Calculated properties

At the r2SCAN+rVV10 level, VPdGa (P63/mmc) (remark: not the ground state; doubtful) shows a density of states within about 0.2 eV of the Fermi level of 0.980 states/eV per atom.

At the vdW-DF-cx level, V3Al (P63/mmc) shows a density of states within about 0.2 eV of the Fermi level of 1.549 states/eV per atom.

According to rVV10, TcF6 (R-3) (at 2 GPa) has a density of states within about 0.2 eV of the Fermi level of 1.619 states/eV per atom.

According to WC, Hf4N3 (R-3m) (-1.5% biaxial strain in the (0001) plane) has a density of states within about 0.2 eV of the Fermi level of 0.433 states/eV per atom.

At the DFT-r2SCAN level, Y2ScIrGa3Sn2 (Amm2) shows a density of states within about 0.2 eV of the Fermi level of 0.277 states/eV per atom.

At the revTPSS level, HfZrN2 (P-6m2) (started as P-6m2) shows a density of states within about 0.2 eV of the Fermi level of 0.269 states/eV per atom.

When CrRhAs (P-62m) is measured, the ordered moment is 2.21 μB (for Cr, 3.5 K, neutron powder diffraction). At the DFT-PBEsol level, CrRhAs (P-62m) (spins parallel) shows a density of states within about 0.2 eV of the Fermi level of 0.946 states/eV per atom, a spin polarisation near the Fermi level of 28.74 % and a largest spin moment on one atom of 3.144 μB.

At the r2SCAN+rVV10 level, Ni2RuAl4 (R3m) (remark: doubtful: the average over energy may be far from the value at the Fermi level itself, and can even change the other way) shows a density of states within about 0.2 eV of the Fermi level of 0.645 states/eV per atom.

According to vdW-DF-cx, Zr4ZnC2Bi (P-6m2) has a density of states within about 0.2 eV of the Fermi level of 0.594 states/eV per atom.

At the DFT-r2SCAN level, Ba2Co3O5 (Immm) shows a density of states within about 0.2 eV of the Fermi level of 0.134 states/eV per atom, a spin polarisation near the Fermi level of -53.28 % and a largest spin moment on one atom of 2.583 μB.

According to DFT (LDA), Ca2RhZnO6 (C2/m) (pressure: 2.5 GPa) has a density of states within about 0.2 eV of the Fermi level of 0.635 states/eV per atom, a spin polarisation near the Fermi level of -1.86 % and a largest spin moment on one atom of 0.735 μB.

According to TM, Ca2SrCuO4 (Cmmm) has a density of states within about 0.2 eV of the Fermi level of 0.090 states/eV per atom.

According to WC, LiPt4PdSb (P4/mmm) has a density of states within about 0.2 eV of the Fermi level of 0.618 states/eV per atom.

At the DFT-HSE06 level, MoPt2-type VPt2 (Immm) shows a density of states within about 0.2 eV of the Fermi level of 0.488 states/eV per atom and a mean Fermi velocity of 6.576 10⁵ m/s.

According to DFT-r2SCAN, Co2C (Pnnm) (-0.75% uniaxial strain along [100]) (remark: doubtful: the average over energy may be far from the value at the Fermi level itself, and can even change the other way) has a density of states within about 0.2 eV of the Fermi level of 0.874 states/eV per atom.

According to r2SCAN-L, BaAg2SbSi (I4mm) (lattice parameters set to BaAg2GeSi values) has a density of states within about 0.2 eV of the Fermi level of 0.277 states/eV per atom.

According to DFT (LDA), IrCu5Al (R3m) (remark: doubtful) has a density of states within about 0.2 eV of the Fermi level of 0.438 states/eV per atom.

At the DFT (LDA) level, TiNbAl6 (C2/m) shows a density of states within about 0.2 eV of the Fermi level of 0.338 states/eV per atom.

At the DFT-r2SCAN level, Ti5MoCo4 (P4/mmm) (+2.25% biaxial strain in the (001) plane, other dimensions held) shows a density of states within about 0.2 eV of the Fermi level of 0.997 states/eV per atom, an energy relative to the unstrained cell of 16.56 meV/atom and a mean in-plane stress, positive in tension of 9.159 GPa.

At the DFT (LDA) level, CrPTe3 (C2/m) (+2% biaxial strain in the (001) plane, other dimensions held) shows a density of states within about 0.2 eV of the Fermi level of 0.376 states/eV per atom, a spin polarisation near the Fermi level of -1.42 % and a largest spin moment on one atom of 3.304 μB.

At the DFT-PBEsol level, Y3Pt2Ni3 (P-62m) (lattice parameters set to Y3Pt2Au3 values) shows a density of states within about 0.2 eV of the Fermi level of 0.775 states/eV per atom.

At the DFT-HSE06 level, Pd4NiAuSn2 (Pmmm) shows a density of states within about 0.2 eV of the Fermi level of 0.290 states/eV per atom.

According to rMS-RPBEl, Sn3SSe2Te3 (P3m1) has a density of states within about 0.2 eV of the Fermi level of 0.235 states/eV per atom.

At the DFT (LDA) level, Mo2IrO6 (P-3m1) (at 2.5 GPa) (remark: not the ground state) shows a density of states within about 0.2 eV of the Fermi level of 0.441 states/eV per atom, a spin polarisation near the Fermi level of -47.96 % and a largest spin moment on one atom of 1.559 μB.